DFT results

Compound & Space group & Case & measured & Functional & Remark & Result \\
\hline
intermetallic HfAgZn & P4/nmm & - & - & GGA-PBEsol & - & enthalpy of formation -0.1 eV per atom \\
Mg2YSnN & P4/mmm & neutral Sn-on-Mg antisite, 30-atom cell, from the pure elements & - & r2SCAN+SOC & - & ΔE$_f$ 2.5 eV \\
HfNb2Zr3GeSi2 & Amm2 & - & - & MN15-L & - & calculated band-gap energy 0.0 eV \\
FrNa$_2$AsS$_4$ & I$\bar{4}$2m & - & - & PET-MAD-S 1.6 (machine-learned potential) & - & enthalpy of formation -1.0 eV per atom \\
Pt$_3$SSe$_2$Te$_3$ & Cm & - & - & rVV10 & - & enthalpy of formation -0.3 eV per atom \\
PdSi3P4 & I-42m & - & - & r²SCAN & - & calculated maximum gap around the Fermi energy 0.469 eV; calculated HOMO-LUMO energy gap ΔE$_{HL}$ 0.469 eV \\
CsTl$_2$NbTeSe$_3$ & Cm & - & - & GGA-PBEsol & - & hole effective mass (harmonic mean over directions) 0.408 m_e; mixing enthalpy with respect to I$\bar{4}$2m CsTl$_2$NbTe$_4$ and I$\bar{4}$2m CsTl$_2$NbSe$_4$ -6.127 meV atom⁻¹ \\
Ga$_6$N$_2$P$_3$As & P3m1 & Si$_{As}$, substituted fraction x = 1/4 & - & BEEF-vdW & doubtful: it includes the strain energy of another functional's geometry & substitution energy E$_{sub}$ 0.9 eV \\
Ba$_5$V$_5$O$_{14}$ (barium vanadium oxide) & P$\bar{3}$m1 & - & - & LDA & - & D(E) averaged from about 0.4 eV below to about 0.4 eV above E$_F$ 0.386 states/eV per atom; DOS spin polarization near E$_F$ 37.51 %; maximum local spin moment 1.651 μB \\
Sn5S6 & C2/m & (010) surface, 11.2 Å film & - & r²SCAN & - & calculated band-gap energy 0.7 eV \\
intermetallic ScPtAl & Pnma & (001) facet, 7.5 Å thick & - & r2SCAN+SOC & doubtful: it includes the strain energy of another functional's geometry & surface energy per unit area 1.7 J/m^2 \\
Mg$_2$HgSe$_3$ (magnesium mercury selenide) & Cc & (010) facet, 19.1 Å thick & - & r²SCAN & - & surface energy per unit area 0.4 J/m^2 \\
Zr4GeSi & P4/mcc & - & - & r²SCAN & - & D(E) averaged from about 0.4 eV below to about 0.4 eV above E$_F$ 0.518 states/eV per atom \\
SrAl$_2$O$_4$ (strontium aluminum oxide) & C2 & - & SrAl2O4 (P21): volume = 13.71 Å³/atom (diffraction) & GAM & - & atomic volume 14 Å^3/atom \\
Rb$_3$CoH$_6$ (rubidium cobalt hydride) & Fm$\bar{3}$m & (110) facet, 11.9 Å thick & - & r²SCAN & - & surface energy per unit area 0.4 J/m^2 \\
intermetallic MnAl$_3$ & P4$_2$/mnm & (100) facet, 6.2 Å thick & - & r2SCAN+rVV10 & doubtful: it includes the strain energy of another functional's geometry & surface energy per unit area 1.7 J/m^2 \\
La$_7$Bi$_2$SbN$_2$ & I4/mmm & V$_{La}$ (q = 0) (site 3 of 3), 24-site supercell, all Δμ = 0 relative to the elemental phases & - & LDA & doubtful: it includes the strain energy of another functional's geometry & ΔE$_f$ 1.9 eV \\
intermetallic Co$_{10}$NiCu & P3m1 & Ru$_{Co}$ (site 2 of 10), x_Ru = 3.33% & - & GGA-PBEsol & - & length of lattice vector a 2.465 Å; unit cell dimension c 24.04 Å; average bond length at the dopant site (12 nearest neighbors) 2.476 Å; relative change in volume per atom 0.897 % \\
ZrSn$_2$Se$_6$ (zirconium tin selenide) & P$\bar{3}$1m & two-dimensional structure, N = 2 layers & - & HSE06+D3 & - & calculated band-gap energy 1.1 eV \\
Ag2MnSbSe4 & Pmn21 & neutral Se vacancy (site 1 of 3), 32-atom cell, from the pure elements & - & PET-OMat-S (machine-learned potential) & - & ΔE$_f$ 0.6 eV \\
intermetallic Co$_3$CuAl$_2$ & P4mm & - & - & PBEsol+DMFT & - & largest long-lived d-shell local moment in the paramagnetic state 0.640 μB; max. d-shell μ$_{inst}$ 1.500 μB \\
Ti2As & P31m & Nb substituting for Ti (12-fold site), 1 in 18 & - & optB88-vdW & - & D(E) averaged from about 0.4 eV below to about 0.4 eV above E$_F$ 0.942 states/eV per atom \\
Y$_3$RhPd$_2$InSn$_2$ & Amm2 & (110) facet, 7.1 Å thick & - & vdW-DF3-opt2 & doubtful: it includes the strain energy of another functional's geometry & surface energy per unit area 1.5 J/m^2 \\
intermetallic Pt$_4$Cu$_2$Al$_9$ & P3m1 & Hg$_{Al}$ (site 6 of 9), substituted fraction x = 1/27 & - & GGA-PBEsol & - & substitution energy E$_{sub}$ 0.9 eV \\
Cu4In3AlO8 & C2/m & neutral O interstitial, 32-atom cell & - & GAM & - & net spin magnetic moment per cell 2 μB; maximum local spin moment 0.471 μB \\
Cs$_2$Li$_4$AsSb & Pmm2 & Pb$_{Li}$ (next to 1 As, 3 Li and 2 Sb), substituted fraction x = 1/16 & - & r2SCAN+rVV10 & doubtful & substitution energy E$_{sub}$ 1.7 eV \\
Zr6GaO & R-3 & - & - & r²SCAN & - & calculated band-gap energy 0.0 eV \\
intermetallic MgCu$_4$In & F$\bar{4}$3m & Zn$_{In}$, substituted fraction x = 1/4 & - & HSE & - & substitution energy E$_{sub}$ 0.4 eV \\
intermetallic Pt$_3$Pd$_2$Ga & C2/m & (010) facet, 4.2 Å thick & - & HSE & - & D(E) averaged from about 0.2 eV below to about 0.2 eV above E$_F$ 0.607 states/eV per atom \\
Nb$_{12}$Bi$_3$Sb (niobium bismuth antimonide) & Fm$\bar{3}$ & - & - & MS2 & - & D(E) averaged from about 0.4 eV below to about 0.4 eV above E$_F$ 0.627 states/eV per atom \\
intermetallic Ni$_2$Cu & C2/c & (100) facet, 9.5 Å thick & - & r²SCAN & - & net magnetization 0.5 Bohr magnetons per atom \\
BaMg$_2$As$_2$ (barium magnesium arsenide) & I4/mmm & (100) facet, 8.6 Å thick & - & HSE & - & surface energy per unit area 0.9 J/m^2 \\